{"formula": "PtCd5", "sg": "P-62m, no. 189", "xc": "DFT (PBEsol)", "bulk modulus [GPa]": 96}
{"formula": "MgCd2Te3", "sg": "Pm, no. 6", "xc": "HSE06 hybrid DFT", "formation energy per atom [eV atom⁻¹]": -0.75}
{"formula": "PdNi2Ga", "sg": "P4/mmm, no. 123", "xc": "PET-OMat-S (machine-learned potential)", "Hill-averaged shear modulus GH [GPa]": 57.82, "Hill-averaged Young's modulus [GPa]": 155.7, "max. Γ phonon freq. (computed cell) [cm⁻¹]": 262.0, "VRH Poisson's ratio": 0.346, "isotropic aggregate VP [km/s]": 5.063, "polycrystalline transverse sound velocity [km/s]": 2.455}
{"formula": "ordered Mg0.5Zn0.5O", "sg": "Pmmn, no. 59", "measured": "Mg0.5Zn0.5O (alloy, P63mc): band gap 4.5 eV (film)", "xc": "DFT-LDA", "theoretical Eg (direct) [eV]": 3.242}
{"formula": "CsK4CuO2Se", "sg": "P4/mmm", "case": "-0.75% uniaxial strain along [001]", "xc": "DFT (PBEsol)", "average volume per atom [Å³ per atom]": 28.3}
{"formula": "Ca3S2Te", "sg": "P-3m1", "case": "-0.75% biaxial strain in the (0001) plane", "xc": "DFT (PBEsol)", "elastic strain energy [meV atom⁻¹]": 0.883, "average of the two in-plane principal stresses (tension taken as positive) [GPa]": -0.751}
{"formula": "NbMo4Si", "sg": "Amm2, no. 38", "case": "+2% uniaxial strain along [001]", "xc": "HISS", "average volume per atom [Å³ per atom]": 15.3}
{"formula": "SrCa2O3", "sg": "P-3m1, no. 164", "xc": "PET-OMat-S (machine-learned potential)", "lowest zone-centre optic mode frequency (negative when imaginary) [cm⁻¹]": 112.8, "Tr(κL)/3 at 300 K [W/mK]": 6.905, "lattice thermal conductivity perpendicular to the c axis at 300 K [W/mK]": 7.161, "c-axis κ_lat at 300 K [W/mK]": 6.394, "direction-averaged lattice contribution to the thermal conductivity at 300 K with every element isotopically pure [W/mK]": 6.951}
{"formula": "MgS", "sg": "F-43m", "xc": "r2SCAN meta-GGA", "Tr(κL)/3 at 300 K [W/mK]": 44.11, "direction-averaged lattice contribution to the thermal conductivity at 300 K with every element isotopically pure [W/mK]": 46.83}
{"formula": "cubic CdS", "sg": "F-43m, no. 216", "case": "+1% uniaxial strain along [001]", "measured": "unstrained CdS (zincblende, F-43m): band gap 2.4 eV (300 K, direct)", "xc": "DFT-LDA", "theoretical Eg (direct) [eV]": 0.841}
{"formula": "LiGaSiSe4", "sg": "I-4, no. 82", "xc": "DFT (PBEsol)", "remark": "without LO-TO splitting", "highest phonon wavenumber at q = 0 (without LO–TO splitting) [cm⁻¹]": 425}
{"formula": "Ba3SrAu2O4Br2", "sg": "Cm", "xc": "DD-r2SCANH+SOC", "theoretical Eg (direct) [eV]": 4.465}
{"formula": "ordered Zn0.5Cd0.5HOCl", "sg": "P3m1, no. 156", "xc": "DFT (PBEsol)", "bulk modulus [GPa]": 42}
{"formula": "Sc2RuPd", "sg": "P4/mmm, no. 123", "xc": "BEEF-vdW", "lowest zone-centre optic mode frequency (negative when imaginary) [cm⁻¹]": 122.8}
{"formula": "CuInAl3GaO8", "sg": "R3m, no. 160", "case": "-1.5% biaxial strain in the (0001) plane, other dimensions held", "xc": "PET-MAD-S 1.6 (machine-learned potential)", "lowest zone-centre optic mode frequency (negative when imaginary) [cm⁻¹]": 73.61}
{"formula": "MoCuAl", "sg": "I4mm, no. 107", "xc": "DFT (PBEsol)", "remark": "without LO-TO splitting", "highest phonon wavenumber at q = 0 (without LO–TO splitting) [cm⁻¹]": 319}
{"formula": "TeO3", "sg": "R-3c, no. 167", "case": "+1.5% uniaxial strain along [0001]", "measured": "unstrained TeO3 (VF3-type rhombohedral (phase I, beta-TeO3), R-3c): band gap 3.25 eV (powder)", "xc": "HSE06 hybrid DFT", "theoretical energy band gap [eV]": 2.80}
{"formula": "TaNi6Sn", "sg": "P4/mmm, no. 123", "case": "+1% biaxial strain in the (110) plane", "xc": "r2SCAN meta-GGA", "ε⊥ (normal to the (110) plane) [%]": -0.705}
{"formula": "Ta2NbWC3", "sg": "R3m, no. 160", "xc": "SCAN", "average DOS within approximately ±0.2 eV of the Fermi level [states/eV per atom]": 0.339}
{"formula": "HgCN2", "sg": "I-42d", "measured": "HgCN2 (phase not stated): formation enthalpy 276 kJ/mol (298 K)", "xc": "PET-OMat-S (machine-learned potential)", "formation energy per atom [eV atom⁻¹]": 0.40}
{"formula": "Na2PbS2", "sg": "P-3m1, no. 164", "xc": "PET-MAD-S 1.6 (machine-learned potential)", "average volume per atom [Å³ per atom]": 24.4}
{"formula": "PbSi2CGe2", "sg": "P3m1, no. 156", "case": "+2% biaxial strain in the (11-20) plane", "xc": "HISS", "elastic strain energy [meV atom⁻¹]": 10.71, "average of the two in-plane principal stresses (tension taken as positive) [GPa]": 4.193}
{"formula": "BaMg2SbBi", "sg": "P3m1, no. 156", "xc": "DFT (PBEsol)", "Debye temperature (elastic) [K]": 221.0}
{"formula": "GaZrCN", "sg": "R3m, no. 160", "xc": "HSE06 hybrid DFT", "remark": "doubtful", "electron effective mass [m0]": 0.47}